Computed values

crystal	symmetry	case	theory	remark	result	experiment
WCrCl4F2	P-1	-	HSE06 hybrid DFT	doubtful: it includes the strain energy of another functional's geometry	formation energy -1.51 eV/atom	-
CuNiMo	P-6m2	-	SCAN+rVV10	-	density of states within about 0.2 eV of the Fermi level 0.354 states/eV per atom; mean Fermi velocity 4.860 10⁵ m/s	-
AgPdCa2P2	P-6m2	-	r2SCAN meta-GGA	doubtful: two programs disagree under PBEsol	Drude plasma energy (along c) 0.182 eV; resistivity times mean free path, ρλ (along c) 13600 10⁻¹⁶ Ω m²	-
AlAg5F8	C2/m	-	HSE06 hybrid DFT	-	calculated band gap 2.41 eV	-
ZnBeTe2	P3m1	-	DFT (PBEsol)	-	elastic constant C13 27.67 GPa; elastic constant C33 122.1 GPa; elastic constant C44 24.91 GPa; Poisson's ratio (Hill average) 0.270; longitudinal speed of sound in a polycrystal 4.170 km/s; transverse speed of sound in a polycrystal 2.342 km/s	-
InScFr2I6	Fm-3m	in the Fr2YInI6 lattice	SOGGA11	without LO-TO splitting	highest zone-center phonon frequency 184 cm-1	-
AlWMo2	P4/mmm	-	r2SCAN meta-GGA	without LO-TO splitting	highest zone-center phonon frequency 341 cm-1	-
CdCu2SiSSe3	Cm	-	DFT-LDA	-	formation energy -0.43 eV/atom	-
Cd2RbBO3Br2	R32	in the RbZn2BO3Br2 lattice	PBEsol0	-	calculated band gap 4.71 eV	-
Mn2CoZn	P4mm	-1.5% biaxial strain in the (100) plane	r2SCAN meta-GGA	-	net magnetic moment 2.18 μB/atom	-
In4BSb5	R3m	-	r2SCAN meta-GGA	-	elastic Debye temperature 204.4 K	-
half-Heusler IrTaGe	-	(110) in-plane biaxial strain of +2.4%, no out-of-plane cell relaxation	DFT (PBEsol)	-	calculated smallest direct gap 1.428 eV	-
RbKBr2F2	Cmcm	+3% biaxial strain in the (100) plane	r2SCAN meta-GGA	-	longest distance from F to its first shell of neighbours 2.888 Å; strain normal to the (100) plane -1.866 %	-
RhRuLa2Ge2	P-4m2	-	HSE06 hybrid DFT	-	density of states within about 0.2 eV of the Fermi level 0.350 states/eV per atom	-
CoAg7	Fmmm	-	DFT (PBEsol)	-	calculated band gap 0.00 eV	-
FeP	Cmcm	-	PET-MAD-S 1.6 (machine-learned potential)	-	volume 11.0 Å³/atom	FeP (Pna21): volume 11.65 Å³/atom (diffraction)